Computed values

Task: estimate the HSE06 result for monoclinic ordered Pd2In0.5Ga0.5Al2 (C2/m, no. 12).
Answer: atomic volume 17 Å^3/atom

Q: What does HSE12 give for trigonal Mg2TaO3 (P-3m1, no. 164)?
A: The atomic volume is 10 Å^3/atom.

Q: What does LDA give for monoclinic ScSbSe3 (P2_1/m, no. 11)?
A: The atomic volume is 25 Å^3/atom.

Q: What does PBEsol give for orthorhombic Nb5Ga (Cmmm, no. 65)?
A: The atomic volume is 17 Å^3/atom.

Task: estimate the r²SCAN result for orthorhombic NiInSn (Ima2, no. 46).
Answer: atomic volume 18 Å^3/atom

Q: What does PBEsol give for tetragonal Sn2C (I-4m2, no. 119)?
A: The atomic volume is 21 Å^3/atom.

Q: What does LDA give for orthorhombic ordered Sn0.25Si0.75 (Pmmn, no. 59)?
A: The atomic volume is 23 Å^3/atom.

Q: What does MACE-MPA-0 (machine-learned potential) give for 27R-SiC (R3m) (-1.5% uniaxial strain along [1-100])?
A: The atomic volume is 10 Å^3/atom.
Experiment gives unstrained SiC (27-layer polytype, R3m) a volume of 10.34 Å³/atom (diffraction).

Q: What does r²SCAN give for orthorhombic AlNb2Mo3 (Cmmm, no. 65)?
A: The atomic volume is 16 Å^3/atom.

Task: estimate the PBEsol result for orthorhombic ZrGeO4 (Cmmm, no. 65) (P = 6 GPa).
Answer: atomic volume 11 Å^3/atom
In the lab, ZrGeO4 (I41/a) at ambient pressure shows a volume of 10.41 Å³/atom (diffraction).

Q: What does LDA give for orthorhombic ordered In0.5Ga0.5As0.5Sb0.5 (Pmm2, no. 25)?
A: The atomic volume is 28 Å^3/atom.

Task: estimate the r²SCAN result for Ta2Nb2W4B3C (Cm).
Answer: atomic volume 14 Å^3/atom

Task: estimate the HSE06 result for GdKO2 (R-3m).
Answer: atomic volume 20 Å^3/atom

Task: estimate the r²SCAN result for rhombohedral LiBa2AgBr6 (R3, no. 146).
Answer: atomic volume 32 Å^3/atom

Q: What does r²SCAN give for Cs2SnCl4Br2 (C2/m)?
A: The atomic volume is 33 Å^3/atom.

Task: estimate the TPSS result for vacancy-ordered double perovskite Cs2PtCl6 (Fm-3m, no. 225) (P = 2 GPa).
Answer: atomic volume 28 Å^3/atom
In experiments on Cs2PtCl6 (Fm-3m) at ambient pressure, the volume is 29.35 Å³/atom (diffraction).

Q: What does PBEsol give for tetragonal ZrCdGa2 (P4/mmm, no. 123)?
A: The atomic volume is 18 Å^3/atom.

Q: What does r²SCAN give for orthorhombic Ca2ScC3 (Immm, no. 71)?
A: The atomic volume is 17 Å^3/atom.

Q: What does PET-OMAD-S+D3(BJ) (machine-learned potential) give for Sb3GaSeS3Te2 (Cm) (remark: doubtful: this method may have relaxed the cell to another structure than the given one)?
A: The atomic volume is 24 Å^3/atom.

Task: estimate the HSE06 result for Cs2PdS2 (Immm).
Answer: atomic volume 29 Å^3/atom

Task: estimate the r²SCAN result for monoclinic ordered Hg0.75Zn0.25Se0.75Te0.25 (Pm, no. 6).
Answer: atomic volume 29 Å^3/atom

Task: estimate the PBEsol result for orthorhombic ordered BeHgS0.5Te1.5 (Pmm2, no. 25) (-3% biaxial strain parallel to (001)).
Answer: atomic volume 25 Å^3/atom

Q: What does r²SCAN give for InAl2As2P (Pm)?
A: The atomic volume is 24 Å^3/atom.

Task: estimate the HISS result for hexagonal MnAl2 (P6/mmm, no. 191) (remark: not the ground state).
Answer: atomic volume 17 Å^3/atom

Q: What does HSEsol give for rhombohedral HfTiWC2 (R3m, no. 160)?
A: The atomic volume is 12 Å^3/atom.

Task: estimate the r2SCAN+SOC result for trigonal BaMgCu2P2 (P-3m1, no. 164).
Answer: atomic volume 19 Å^3/atom

Q: What does PBEsol give for tetragonal Sr2CaGaN3 (P4/mmm, no. 123)?
A: The atomic volume is 18 Å^3/atom.

Q: What does PET-OMAD-S (machine-learned potential) give for monoclinic Y10PN (P2/m, no. 10)?
A: The atomic volume is 28 Å^3/atom.

Task: estimate the r²SCAN result for rhombohedral Hg7Se6Te (R3m, no. 160) (P = 2 GPa).
Answer: atomic volume 29 Å^3/atom

Q: What does HSE06 give for tetragonal Zn3SnTe4 (I-42m, no. 121)?
A: The atomic volume is 33 Å^3/atom.

Q: What does PBEsol give for triclinic ordered BaSrTiTe3.5Se0.5 (P1, no. 1)?
A: The atomic volume is 34 Å^3/atom.

Q: What does r2SCAN+D4 give for orthorhombic ZnLuNO (Pmma, no. 51)?
A: The atomic volume is 13 Å^3/atom.